* AlCo2Pt (I-4m2, #119): MACE-MPA-0 (machine-learned potential) minimum optical phonon frequency ω_min at the Γ point (imaginary modes negative) 117.7 1/cm
* GaAg2BSe2S2 (C2, #5): r²SCAN average volume per atom 20.3 Å3/atom
* VKF2Cl2 (P4/mmm, #123): r²SCAN near-Fermi-level density of states (DOS, window half-width ≈ 0.2 eV) 0.355 states/eV per atom, spin polarization near the Fermi level 100 %, maximum atom-resolved spin moment 1.628 Bohr magnetons
* ordered Sr0.75Ca0.25Br2 (I4/mmm, #139), +1.5% uniaxial strain along [001]: HSE06 average volume per atom 33.4 Å3/atom
* Cu2ZnSiS4 (Pmn21), +1.5% biaxial strain in the (001) plane: r²SCAN (remark: without LO-TO splitting) maximum zone-center phonon frequency (no LO-TO splitting) 502 1/cm
* AcSBr (P4/nmm, #129): PBEsol formation energy from the elements -2.25 eV/atom
* cubic ceric oxide: r2SCANh calculated VBM–CBM gap 3.09 eV; vs measured: band gap = 3.23 eV (fluorite, diffuse reflectance)
* TaSi5Mo2Ru4 (I4/mmm): r2SCAN+SOC average volume per atom 13.4 Å3/atom
* ordered Mg0.5Cd0.5S (R3m, #160): AM05 average volume per atom 24.3 Å3/atom
* ZnTiZr (I4mm, #107): PBEsol C13 102.1 GPa, C33 130.4 GPa, C44 81.63 GPa, ν_VRH 0.337, polycrystalline P-wave velocity 5.116 km s⁻¹, polycrystalline shear wave velocity 2.538 km s⁻¹
* ZrHf2Li3Se6 (P-31m, #162): PET-OMAD-S (machine-learned potential) average volume per atom 19.2 Å3/atom
* ScY2Si6 (P6/mmm, #191): TM (remark: doubtful) near-Fermi-level density of states (DOS, window half-width ≈ 0.2 eV) 0.583 states/eV per atom
* ordered Sc0.6Ga0.2Al0.2N (R3m, #160), -1.5% uniaxial strain along [0001]: r²SCAN mean transverse strain ε_trans 0.392 %
* B4PAsSb2 (R3m, #160): HSE06 calculated smallest direct gap 2.003 eV
* calcium disulphide (I4/mcm, #140): r²SCAN Debye temperature derived from elastic moduli 446.0 K
* ZrTi4N4 (I4/m, #87), on the lattice of Hf4ZrN4: r²SCAN (remark: without LO-TO splitting) maximum zone-center phonon frequency (no LO-TO splitting) 460 1/cm